DFT results

Within r2SCAN, the (11-20) trigonal NiAuSnBi surface in P3m1 (thickness t = 6.3 Å) is found to have an electronic DOS in a window of about ±0.2 eV centered on the Fermi energy of 0.647 states/eV per atom.
Within PBEsol, Si-site Ge (Ge_Si) (site 1 of 2) in tetragonal MgCdSi2P4 in I-4 (substituted fraction x = 1/8) is found to have a substitutional energy of 0.48 eV.
Within PBEsol, the (100) orthorhombic Ca2GeP2 surface in Cmc2_1 (thickness t = 5.7 Å) is found to have a surface formation energy of 0.81 J/m^2.
the (100) tetragonal CdS surface in P4_2/mnm (thickness t = 10.6 Å) was studied in HISS (remark: doubtful: it includes the strain energy of another functional's geometry), where its surface formation energy equals 0.30 J/m^2.
the (101) tetragonal La5Ag4Cu surface in P4/mmm (thickness t = 14.5 Å) was studied in vdW-DF-cx, where its calculated energy gap equals 0.00 eV.
Within BEEF-vdW, orthorhombic WIr in Cmmm is found to have an atomic volume of 15.4 Å³ per atom. In experiments on WIr (Pmma), the volume is 14.78 Å³/atom (diffraction).
the (110) η-Mn3N2 surface (thickness t = 7.9 Å) was studied in HSEsol (remark: not the ground state), where its electron work function equals 3.47 eV.
Within HSE12s, the (0001) surface of Ni2AgSn4 in R-3m (8.8 Å film) is found to have a calculated energy gap of 0.00 eV.
orthorhombic CsH2AsO4 in Fdd2 was studied in vdW-DF2, where its electron band mass equals 0.46 mₑ.
the (001) tetragonal Na4SnSe4 surface in P-42_1c (thickness t = 10.9 Å) was studied in PET-MAD-S 1.6 (machine-learned potential), where its surface formation energy equals 0.35 J/m^2.
N substituting for O (site 1 of 3) in SnGa2O4 in Ama2 (1 in 24) was studied in WC, where its total spin moment per cell equals 1 μ_B and its maximum atom-resolved spin moment equals 0.344 μ_B.
Within r2SCAN, the (11-20) trigonal CsHgInCl6 surface in P312 (thickness t = 6.8 Å) is found to have a calculated lowest direct bandgap of 3.808 eV.
U4N4I3Cl in I4mm was studied in SevenNet-l3i5 (machine-learned potential), where its ΔE_f equals -1.46 eV/atom.
Ti2TaMo2 in R-3m was studied in r2SCAN, where its electronic DOS in a window of about ±0.2 eV centered on the Fermi energy equals 1.097 states/eV per atom.
Within r2SCAN, a neutral In-on-Co antisite (9-fold site) in La3Co2In4 in P3 (27-atom cell) is found to have an electronic DOS in a window of about ±0.4 eV centered on the Fermi energy of 0.747 states/eV per atom.
monoclinic In6N2AsPSb2 in Cm was studied in r2SCAN, where its B_0 equals 61 GPa.
the (001) monoclinic Hf2Ta3 surface in C2/m (thickness t = 8.7 Å) was studied in PBEsol, where its electronic DOS in a window of about ±0.2 eV centered on the Fermi energy equals 1.191 states/eV per atom.
the (110) cubic TiPdZnAl surface in F-43m (thickness t = 4.4 Å) was studied in optB86b-vdW, where its electronic DOS in a window of about ±0.2 eV centered on the Fermi energy equals 1.128 states/eV per atom.
The (11-20) surface of α-Ga2O3 in R-3c (5.0 Å film) was studied in MACE-MPA-0 (machine-learned potential), where its surface formation energy equals 1.25 J/m^2.
Within MS1, a neutral C interstitial in Hf3Zr3Nb2N8 in C2/m (48-atom cell, from the pure elements) (remark: doubtful: it includes the strain energy of another functional's geometry) is found to have a formation energy of 6.11 eV.
trigonal KBaVF6 in P3m1 was studied in HISS (remark: doubtful), where its calculated largest gap near E_F equals 5.223 eV.
Co-site Hf (Hf_Co) in gamma′-TaCo3 (substituted fraction x = 1/24) was studied in r2SCAN+rVV10, where its electronic DOS in a window of about ±0.4 eV centered on the Fermi energy equals 0.784 states/eV per atom.
Within r2SCAN, the (100) orthorhombic MgCdSSe surface in Pmn2_1 (thickness t = 4.2 Å) is found to have a calculated energy gap of 3.18 eV.
Within HSE06, Sb-site Te (Te_Sb) in tetragonal In4AlP3Sb2 in I-4m2 (substituted fraction x = 1/6) (remark: doubtful: the k-mesh, or the interpolation on it, may be too coarse) is found to have a calculated largest gap near E_F of 0.784 eV.